PBEsol predicts that rubidium tetrachlorochromate(II) (Rb₂CrCl₄) (space group I4/mmm, #139) has an average volume per atom of 27.6 Å3/atom. In experiments on it, the volume is 29.78 Å³/atom (diffraction).
PET-OMAD-S (machine-learned potential) gives the Hf-Al compound Hf₅Al (space group P6̄2m, #189) an average volume per atom of 20.7 Å3/atom.
PBEsol predicts that the Y-Sc-Ag compound Y₃ScAg₂ (space group P4/mmm, #123) has an average volume per atom of 24.5 Å3/atom.
r2SCAN gives the Ir-Rh compound IrRh₃ (space group Pm3̄m, #221) an average volume per atom of 13.8 Å3/atom.
HSE06 predicts that Na4In4As3P (space group P1) has an average volume per atom of 26.6 Å3/atom.
PET-MAD-S 1.6 (machine-learned potential) gives SrCaAg (space group C2/m) an average volume per atom of 35.2 Å3/atom.
rVV10 predicts that PdPtTe₃Se (space group P3m1, #156) has an average volume per atom of 25.0 Å3/atom.
MACE-MPA-0+D3(BJ) (machine-learned potential) predicts that SrCaZnP₂ (strontium calcium zinc phosphide) (space group Cmc2₁, #36) has an average volume per atom of 22.3 Å3/atom.
PET-MAD-S 1.6 (machine-learned potential) gives yttrium disilicide (YSi₂) (space group P6/mmm, #191) an average volume per atom of 19.2 Å3/atom. Measurements on it find a volume of 17.53 Å³/atom (diffraction).
r2SCAN gives SnCa₂Ba₄GeTe₈ (space group C2/m, #12) an average volume per atom of 37.4 Å3/atom.
r2SCAN predicts that the Li-Mg-In compound Li₂MgIn (space group Fm3̄m, #225) has an average volume per atom of 18.6 Å3/atom.
PBEsol predicts that ZnCdSiO₄ (space group P2/m, #10) has an average volume per atom of 10.0 Å3/atom.
r²SCAN+rVV10 gives Ba₄MnCuSi₆ (barium manganese copper silicide) (space group Fmm2, #42) (remark: not the ground state) an average volume per atom of 25.6 Å3/atom.
HSE06 gives K₂Sb₂STe₃ (space group P1, #1) an average volume per atom of 38.9 Å3/atom.
PBEsol predicts that the Ti-Rh compound Ti₂Rh (space group I4/mmm, #139) has an average volume per atom of 14.9 Å3/atom.
PET-OMat-S (machine-learned potential) predicts that Hf3ZrTa4Nb4 (space group Cm) has an average volume per atom of 19.5 Å3/atom.
PBEsol predicts that the Ag-Al compound Ag₂Al₃ (space group C2/m, #12) has an average volume per atom of 16.2 Å3/atom.
r2SCAN predicts that Cr3Mn4 (space group I4/mmm) has an average volume per atom of 10.9 Å3/atom.
r²SCAN+D3(BJ)+SOC predicts that AcFBrI (space group R3m, #160) has an average volume per atom of 31.5 Å3/atom.
PBEsol predicts that Zn₂CdSTe₂ (space group Imm2, #44) has an average volume per atom of 26.7 Å3/atom.
r2SCAN gives the Mn-Pt-Ni compound Mn₃Pt₄Ni₄ (space group Immm, #71) an average volume per atom of 13.4 Å3/atom.
PET-MAD-S 1.6+D3(BJ) (machine-learned potential) predicts that Ge₂TeSSe₂ (space group P2₁, #4) has an average volume per atom of 28.4 Å3/atom.
PBEsol gives Ti₃Sb (titanium antimonide) (space group Pm3̄m, #221) an average volume per atom of 17.2 Å3/atom. In the lab, Ti3Sb (Pm-3n) shows a volume of 17.76 Å³/atom (diffraction).
MACE-MPA-0+D3(BJ) (machine-learned potential) predicts that Sb₆Se₆Te₂S (space group Cm, #8) has an average volume per atom of 27.3 Å3/atom.